First-principles data

Na2TeO4 (C2/m)
functional: r2SCAN
formation energy: -1.47 eV/atom
experiment: Na2TeO4 (phase not stated): formation enthalpy = -1270.7 kJ/mol, or -1.8814 eV/atom (298 K)

ErSCl (Pmmn)
functional: r2SCAN, of the electrons alone, at long wavelengths
birefringence: 0.326
refractive index: 2.053

InAlI4 (I41/a)
functional: r2SCAN+rVV10
formation energy: -0.66 eV/atom

fcc YH3
functional: HSE06 with spin-orbit coupling
inversion energy by HSE06 (negative if inverted): -0.46 eV
band gap by HSE06 with spin-orbit coupling: 0.00 eV
topological band gap by HSE06: 0.00 eV

SnLu2I2 (P-3m1)
functional: r2SCAN+rVV10, for the best-conducting or the mean polarisation
photon energy at which transitions between bands give an ε2 of 1 for the best-conducting or the mean polarisation: 0.63 eV

PdRaH3 (I4/mcm)
functional: r2SCAN
formation energy: -0.49 eV/atom

CsTlF2 (C2/c)
functional: HSE06
calculated band gap: 4.62 eV

ScNi2SbO6 (R3)
functional: r2SCAN+U
largest atomic moment: 1.68 μB
magnetisation: 0.00 T
lead of parallel spins over the best other order: -15 meV per magnetic atom
experiment: ordered moment = 1.87 μB (trigonal corundum-related Ni3TeO6 type, for Ni, 1.7 K, neutron powder diffraction)